DFT results

compound  symmetry  system  method  result  observed
gamma-nickel  -  -  LDA  density of states N(E) averaged over approximately E_F ± 0.4 eV 1.593 states/eV per atom; electron spin polarization in an energy window around E_F -60.04 %; maximum local spin moment 0.636 Bohr magnetons  ordered moment 0.62 μB (for Ni, neutron scattering)
PbSnS2  Amm2  sheet, 3 layers  r2SCAN+rVV10  energy of cleavage 0.65 J m-2  -